Simulation summary

With PBEsol, we obtain for Ta₅Ge₃ (I4/mcm, tetragonal) (+1.5% biaxial strain in the (001) plane, other dimensions held) a density of states within about 0.4 eV of the Fermi energy of 0.391 states/eV per atom, an energy relative to the unstrained structure of 11.54 meV/atom and an average in-plane normal stress (+ tensile, − compressive) of 7.058 GPa.

With LDA, we obtain for NiCo2PtAl2 (P-4m2) a density of states within about 0.4 eV of the Fermi energy of 1.190 states/eV per atom, a spin polarization near EF of -61.52 % and a maximum spin magnetic moment on a single atom of 1.703 μB.

Calculations on MoW₃S₂Te₆ (Pm, monoclinic) with LAK yield a density of states within about 0.4 eV of the Fermi energy of 0.222 states/eV per atom.

With PBE+D3(BJ), we obtain for Al3B5N8 (P3m1) a density of states within about 0.4 eV of the Fermi energy of 0.168 states/eV per atom.

Calculations on PtW₃S₈ (P6̄m2, hexagonal) with LDA yield a density of states within about 0.4 eV of the Fermi energy of 0.247 states/eV per atom.

With PBE, we obtain for Lu2Ni3Si5 (Ibam) (-1% uniaxial strain along [010]) a density of states within about 0.4 eV of the Fermi energy of 0.276 states/eV per atom, an energy relative to the unstrained structure of 0.723 meV/atom and an axial stress under uniaxial loading (tensile positive) of -1.605 GPa.

Calculations on CrW₂O₉ (P3̄m1, trigonal) with PBEsol (remark: doubtful) yield a density of states within about 0.4 eV of the Fermi energy of 0.387 states/eV per atom.

With LDA, we obtain for ordered Hf₁.₅Zr₀.₅N (Cc, monoclinic) a density of states within about 0.4 eV of the Fermi energy of 0.452 states/eV per atom.

Calculations on Ru₃LaGeSi (P6/mmm, hexagonal) with PBE yield a density of states within about 0.4 eV of the Fermi energy of 0.865 states/eV per atom.

With PBE, we obtain for TiNbO4 (P21) (on the lattice of YNbO4) a density of states within about 0.4 eV of the Fermi energy of 0.500 states/eV per atom.

With PBEsol, we obtain for VTi₂HfO₈ (Pmmm, orthorhombic) (-3% uniaxial strain along [001], other dimensions held) a density of states within about 0.4 eV of the Fermi energy of 0.228 states/eV per atom, a spin polarization near EF of 92.43 %, a maximum spin magnetic moment on a single atom of 0.988 μB, an energy relative to the unstrained structure of 15.51 meV/atom and an axial stress under uniaxial loading (tensile positive) of -15.60 GPa.

Calculations on NbTi₅N₆ (P3̄m1, trigonal) with PBEsol yield a density of states within about 0.4 eV of the Fermi energy of 0.428 states/eV per atom.

Calculations on NbLi₂Se₂ (Fmm2, orthorhombic) with rev-vdW-DF2 yield a density of states within about 0.4 eV of the Fermi energy of 0.670 states/eV per atom and a total energy minus that of the P4̄m2 configuration in which 67% of pairs are unlike of -76.95 meV/atom.

Calculations on Mo₃NbS₃Se₂Te₃ (Pm, monoclinic) (+0.75% uniaxial strain along [100]) with LDA (remark: doubtful) yield a density of states within about 0.4 eV of the Fermi energy of 0.290 states/eV per atom.

With PBE, we obtain for ReMo₃S₈ (Imm2, orthorhombic) a density of states within about 0.4 eV of the Fermi energy of 0.241 states/eV per atom.

Calculations on Mo₃Nb (P1̄, triclinic) with r2SCAN yield a density of states within about 0.4 eV of the Fermi energy of 0.474 states/eV per atom.

Calculations on WMo3N4 (P63mc) with AM05 yield a density of states within about 0.4 eV of the Fermi energy of 0.398 states/eV per atom.

With WC, we obtain for In₄AuNi₇ (P2/m, monoclinic) a density of states within about 0.4 eV of the Fermi energy of 0.717 states/eV per atom.

With LDA, we obtain for ordered CuS₀.₅Se₀.₅ (P3m1, trigonal) (+1.5% biaxial strain in the (0001) plane, other dimensions held) a density of states within about 0.4 eV of the Fermi energy of 0.317 states/eV per atom, an energy relative to the unstrained structure of 5.016 meV/atom and an average in-plane normal stress (+ tensile, − compressive) of 3.255 GPa.

With r2SCAN, we obtain for PdTi₂Si₃ (C222, orthorhombic) a density of states within about 0.4 eV of the Fermi energy of 0.698 states/eV per atom.

Calculations on AlW₂Ti₂C₃ (P3m1, trigonal) (+0.5% biaxial strain in the (0001) plane) with SCAN yield a density of states within about 0.4 eV of the Fermi energy of 0.277 states/eV per atom.

Calculations on PbSiGe₂ (P1, triclinic) (P1 order with 58% unlike pairs) with r2SCAN yield a density of states within about 0.4 eV of the Fermi energy of 0.089 states/eV per atom and a ΔE vs. Cm order of 20.46 meV/atom.

Calculations on Al₂Nb₃Ti₃C₄ (P3m1, trigonal) (+1.5% biaxial strain in the (0001) plane, other dimensions held) with PBEsol yield a density of states within about 0.4 eV of the Fermi energy of 0.337 states/eV per atom, an energy relative to the unstrained structure of 7.765 meV/atom and an average in-plane normal stress (+ tensile, − compressive) of 6.488 GPa.

Calculations on NdMg (P4/mmm, tetragonal) with r2SCAN yield a density of states within about 0.4 eV of the Fermi energy of 1.984 states/eV per atom and a maximum spin magnetic moment on a single atom of 3.080 μB. In the lab, NdMg (Pm-3m) shows an ordered moment of 2.56 μB (for Nd, give or take 0.1, at 1.6 K, by neutron diffraction, on a powder).